We ran MACE-MPA-0 (machine-learned potential) on hexagonal ZrBaTe₃ in P6₃/mmc, hexagonal and found that its lowest optical phonon at the zone centre (negative if imaginary) is -40.32 cm⁻¹.

We ran PBEsol on CrMnPSb in P3m1 and found that its density is 6.898 g/cm³, its mean distance to the nearest neighbour is 2.426 Å, its lattice constant a is 3.444 Å, its lattice constant c is 6.085 Å and its mean distance from the Sb site to its 6 nearest neighbours is 2.669 Å.

We ran MACE-MPA-0 (machine-learned potential) on tetragonal LaSi₂NbO₈ in I4̄m2, tetragonal and found that its shear modulus (Hill average) is 54.69 GPa, its Young's modulus (Hill average) is 147.5 GPa, its elastic constant C11 is 268.1 GPa, its elastic constant C12 is 46.67 GPa, its elastic constant C13 is 122.9 GPa and its elastic constant C33 is 417.4 GPa.

We ran PET-MAD-S 1.6 (machine-learned potential) on rhombohedral W₃Zr₃Sb₂ in R32, rhombohedral and found that its volume is 18.9 Å³ per atom.

We ran revTPSS on cubic TiPbO₃ in Pm3̄m, cubic (at the lattice parameters of PbHfO₃) and found that its shear modulus (Hill average) is 66.81 GPa, its Young's modulus (Hill average) is 163.4 GPa, its elastic constant C11 is 167.3 GPa, its elastic constant C12 is 63.96 GPa and its elastic constant C44 is 79.36 GPa. Experiment gives unstrained TiPbO3 (P4mm) a Young's modulus of 81 GPa (298 K). Experiment gives unstrained TiPbO3 (cubic paraelectric, Pm-3m) a C11 of 234 GPa (783 K) and a C44 of 62 GPa (783 K).

We ran PBEsol on Sc3InGa2N6 in C2 and found that its hole mass (harmonic mean over directions) is 0.502 m_e.

When tetragonal TaLuO₄ in P4̄m2, tetragonal is calculated with PBE, the volume is 11.5 Å³ per atom. As measured, TaLuO4 (P2/c) has a volume of 11.92 Å³/atom (diffraction).

We ran PBE on monoclinic ordered W₀.₂₅Mo₀.₇₅O₃ in Pm, monoclinic ((001) plane strained biaxially by +3%) and found that its electron effective mass is 1.35 electron masses.

When orthorhombic PdPt₂Si in Pmc2₁, orthorhombic is calculated with PBE (remark: doubtful: the cell's symmetry or starting geometry may have kept it from a lower structure), the volume is 15.3 Å³ per atom.

We ran PBEsol on ScAl2As3 in P-6m2 (on the lattice of ScAl2P3) and found that its density of states within about 0.2 eV of the Fermi level is 0.231 states/eV per atom.

We ran r²SCAN on orthorhombic NiPtMn₂ in Pmmm, orthorhombic ((001) plane strained biaxially by +0.5%) (remark: doubtful) and found that its density of states within about 0.2 eV of the Fermi level is 1.289 states/eV per atom and its mean Fermi velocity is 2.189 10⁵ m/s.

We ran HSEsol on rhombohedral GaInO₃ in R32, rhombohedral and found that its theoretical smallest direct gap is 3.044 eV. Experiment gives GaInO3 (β-Ga2O3 type, C2/m) a band gap of 3.3 eV (approximate).

We ran PBE on W2TeO9 in Cmmm and found that its formation energy is -1.68 eV per atom.

When cubic Mn₃CaGe₄O₁₂ in Im3̄, cubic is calculated with PBE+U, the magnetic moment is 0.25 μB per atom.

We ran PBE on double perovskite IrCaBa₂O₆ ([001] axis strained uniaxially by +1.6%) (remark: not the ground state) and found that its largest spin moment on one atom is 1.127 μB, its energy relative to the unstrained cell is 2.006 meV/atom and its uniaxial stress, positive in tension is 2.745 GPa.

When cubic NiAg₃ in Pm3̄m, cubic is calculated with PBE, the bulk modulus is 113 GPa.

When tetragonal SrK₂H₂Br₂ in P4/mmm, tetragonal (at 8 GPa) is calculated with HSE06@PBE, the theoretical smallest direct gap is 3.760 eV.

When a two-dimensional crystal of WTe₂ is calculated with r²SCAN, the electron affinity is 3.75 eV.

We ran PBE on IrNi2Cu2Al5 in Cm (+2% biaxial strain in the (001) plane) and found that its lattice constant a is 12.28 Å, its lattice constant b is 4.115 Å, its lattice constant c is 6.791 Å, its density is 6.629 g/cm³, its mean distance to the nearest neighbour is 2.468 Å and its shortest distance from Al to its first shell of neighbours is 2.411 Å.

We ran PET-OMat-S (machine-learned potential) on HfSnO4 in Cmmm (+3% shear strain between [010] and [001]) and found that its lowest optical phonon at the zone centre (negative if imaginary) is 69.72 cm⁻¹.

When CaF2-type NiSi₂ is calculated with PBEsol (remark: without LO-TO splitting), the highest zone-center phonon is 330 cm⁻¹.

We ran PBE+U on monoclinic Ni₄CdO₇ in C2/c, monoclinic and found that its largest spin moment on one atom is 2.000 μB.

When orthorhombic Ag₃Sb in Pmm2, orthorhombic is calculated with PET-OMAD-S (machine-learned potential), the energy relative to the Pmmn structure is 56.66 meV/atom.

When rhombohedral AlZnScO₄ in R3m, rhombohedral ((0001) plane strained biaxially by -2%) is calculated with rigid-ion Morse (force field) (remark: without LO-TO splitting), the highest zone-center phonon is 817 cm⁻¹.

We ran PBE on rock-salt AlAs in Fm-3m and found that its bulk modulus is 83 GPa. Measurements on AlAs (zincblende, F-43m) find a bulk modulus of 77 GPa.

When orthorhombic InScTe₂H₂ in Pmm2, orthorhombic is calculated with SevenNet-l3i5 (machine-learned potential) (remark: doubtful: it relaxed to a cell whose proportions differ from the given one's by over 8%), the lowest optical phonon at the zone centre (negative if imaginary) is 22.29 cm⁻¹.

When Ga2PBi in R3m (-2% uniaxial strain along [0001]) is calculated with LDA, the theoretical band gap is 0.00 eV.

We ran WC on hexagonal Co₂Mo in P6₃/mmc, hexagonal (at the lattice parameters of TaCo₂) and found that its density of states within about 0.4 eV of the Fermi level is 1.573 states/eV per atom, its spin polarisation near the Fermi level is -9.24 % and its largest spin moment on one atom is 1.119 μB.

We ran PBE on zinc-blende CdS in F4̄3m, cubic ([111] axis strained uniaxially by +0.75%) and found that its energy relative to the unstrained cell is 0.253 meV/atom and its uniaxial stress, positive in tension is 0.511 GPa.

We ran PBEsol on monoclinic ordered PtGe₀.₂₅Si₀.₇₅ in Pm, monoclinic and found that its volume is 15.2 Å³ per atom.

When tetragonal In₂Zr₃Sr₃N₂ in P4̄m2, tetragonal ((001) plane strained biaxially by +1.2%) is calculated with PBEsol, the volume is 22.2 Å³ per atom.

When ThAu in Cmcm is calculated with r²SCAN, the density is 13.67 g/cm³, the mean distance to the nearest neighbour is 3.015 Å, the lattice constant a is 3.846 Å, the lattice constant b is 11.84 Å, the lattice constant c is 4.580 Å and the mean distance from the Au site to its 9 nearest neighbours is 3.123 Å.